Q: What does PBEsol give for Ga3InP3As on Ga3InAs4 at −1.2% strain, cation first?
A: The magnitude of ε<sub>barrier</sub> is 1.69 %.

Task: estimate the PBEsol result for Al2O3: α-Al2O3 with 1 C and 2 H added, structure 7e07cb.
Answer: E − E<sub>initial</sub> -0.03 eV

Task: estimate the r2SCAN+rVV10 result for ZrDySb (space group I4/mmm, no. 139).
Answer: D<sub>calc</sub> 8.32 g/cm3, E<sub>hull</sub> (compound itself excluded from the hull) -21 meV/atom and DOS at the Fermi level 0.93 per eV per atom

In the lab, YH2 (Fm-3m) shows a formation enthalpy of -225 kJ/mol.
Task: estimate the PBE result for δ-YH2 (space group Fm-3m).
Answer: formation enthalpy -0.71 eV atom⁻¹